Simulation summary

r2SCAN meta-GGA gives TcSn15Ge31Si16O in P1 a volume of 24.1 Å³/atom.

r2SCAN meta-GGA gives boehmite (AlO2H) in Cmc2_1 a volume of 8.0 Å³/atom. In experiments on it, the volume is 8.16 Å³/atom (diffraction).

HSE06 hybrid DFT gives Ra2Ba2O7 in P4/mmm a volume of 18.4 Å³/atom.

r2SCAN+rVV10 gives SnCaSeS in R3m a volume of 25.4 Å³/atom.

r2SCAN+U gives VMg3O4 in Pm-3m a volume of 9.6 Å³/atom.

r2SCAN meta-GGA predicts that MnCrB8 in P2_12_12 has a volume of 7.3 Å³/atom.

r2SCAN meta-GGA predicts that V2GeAs3 in Cm has a volume of 16.2 Å³/atom.

r2SCAN+rVV10 predicts that Ca4BiO6 in R3 has a volume of 14.6 Å³/atom.

HSEsol gives PdCs2Te2 in C2/m a volume of 36.9 Å³/atom.

r2SCAN meta-GGA predicts that W3ScB4 in Amm2 has a volume of 10.7 Å³/atom.

r2SCAN meta-GGA gives AlGaZn2As2S2 in Pm a volume of 21.2 Å³/atom.

DFT (PBEsol) predicts that Cd3V14C7 in P-3m1 has a volume of 11.7 Å³/atom.

r2SCAN meta-GGA predicts that Ca7Al4Ge6 in Cmmm has a volume of 24.1 Å³/atom.

r2SCAN meta-GGA predicts that U4MnN8 in P-1 has a volume of 13.7 Å³/atom.

HSE06 hybrid DFT predicts that TaGa3Ca3Si2O14 in P321 has a volume of 12.4 Å³/atom. In experiments on it, the volume is 12.35 Å³/atom (diffraction).

r2SCAN meta-GGA predicts that Li3PtOHS2 in Immm has a volume of 16.7 Å³/atom.

HSEsol gives Sc12Sr5TeSe24 in P1 a volume of 26.7 Å³/atom.

HSEsol predicts that Cd12Zn3InNTe15 in R3m has a volume of 31.2 Å³/atom.

r2SCAN meta-GGA gives Cu2Cd4ZnInS8 in P-42m a volume of 22.5 Å³/atom.

r2SCAN meta-GGA predicts that Ta2Ag2Al2C in R-3m has a volume of 15.6 Å³/atom.

r2SCAN meta-GGA predicts that BiLa3O3 in C2/m has a volume of 22.5 Å³/atom.

r2SCAN+rVV10 gives SnRh2ZrSb2 in P-42m a volume of 20.3 Å³/atom.

r2SCAN meta-GGA predicts that Al6W28BaGe2B32 in Cmmm has a volume of 11.2 Å³/atom.

r2SCAN+D4 gives ThZr3S8 in P-3m1 a volume of 24.9 Å³/atom.

r2SCAN+rVV10 gives AlRbTe2 in C2/c a volume of 37.0 Å³/atom.

r2SCAN meta-GGA predicts that Ag5Cu in P4/mmm has a volume of 16.3 Å³/atom.

r2SCAN+U gives NiPtO3 in P21/c a volume of 10.2 Å³/atom.

r2SCAN meta-GGA gives Ta3Ba4LiN8 in P2_1/c a volume of 18.1 Å³/atom.

r2SCAN meta-GGA predicts that Sn2Al4Pd5 in P-3m1 has a volume of 16.4 Å³/atom.

r2SCAN meta-GGA gives Cs3Bi2(PO4)3 in C2/c a volume of 16.6 Å³/atom.

r2SCAN meta-GGA gives Ag2Sr3As3 in C2/c a volume of 26.9 Å³/atom.

r2SCAN+rVV10 predicts that Ni2CuTe2 in Pmm2 has a volume of 17.4 Å³/atom.